First-principles data

Task: estimate the DFT (r2SCAN) result for the (11-21) surface of Hf2Ta2Al3 (P6/mmm).
Answer: surface energy 2.2 J/m²

Task: estimate the DFT (r2SCAN) result for the (131) facet of Na1 O3 Pb1 Rb1 (Cmcm).
Answer: surface energy 0.6 J/m²

Task: estimate the DFT (r2SCAN) result for the (102) facet of Ce1 Ga6 Ni1 (P4/mmm).
Answer: work function 4.4 eV

Task: estimate the r2SCAN, at 300 K with vibrations result for CsCl-type TiFe.
Answer: volume at 300 K with vibrations by r2SCAN 12.77 Å³ per atom
When it is measured, the volume is 13.18 Å³/atom (diffraction).

Q: What does r2SCAN+rVV10 give for the (001) facet of N2 S2 (P21/c)?
A: The surface energy is 0.2 J/m².

Q: What does diffusion Monte Carlo on cohesion (with LDA's fixed nodes, against r2SCAN) give for N7 Na1 P4 (C2/c)?
A: The correction by diffusion Monte Carlo to the cohesive energy is -0.01 eV per atom.

Task: estimate the DFT (r2SCAN) result for Al2 Mg1 N4 Si1 (Pmn21).
Answer: net magnetic moment 0.0 μB per atom

Q: What does PBEsol+DMFT at 600 K with a fixed double counting give for Ru2 Si1 (Pnma)?
A: The magnetic ions' share of the states at the poorer edge of the gap by DMFT, taken as 0 if there is no gap or a wide band sets it is 0.00 %.

Q: What does DFT (r2SCAN) give for the (001) facet of Ca5 Si3 (I4/mcm)?
A: The surface energy is 0.9 J/m².

Q: What does DFT (r2SCAN) give for Mn3 Ti3 V2 (R3m)?
A: The bulk modulus is 99 GPa.

Q: What does r2SCAN+rVV10 give for Bi7 Ga8 Sb1 (F-43m)?
A: The calculated band gap is 0.0 eV.

Task: estimate the AFQMC on cohesion (against r2SCAN) result for Ba1 Mg2 O3 (Cmc21).
Answer: correction by AFQMC to the cohesive energy -0.07 eV per atom

Q: What does DFT (r2SCAN) give for O2 Ti3 (R-3c)?
A: The volume is 11 Å³ per atom.

Q: What does DFT (r2SCAN) give for Mg3 O6 Ru1 (R-3)?
A: The formation energy is -2.1 eV per atom.

Task: estimate the hybrid DFT (HSE06) result for BaB2S4 (Cc).
Answer: calculated least direct gap 3.78 eV and calculated band gap with spin-orbit coupling 3.68 eV

Q: What does hybrid DFT (HSE06) give for ordered GeTe0.5Se0.5 (R-3m)?
A: The calculated band gap is 0.5 eV.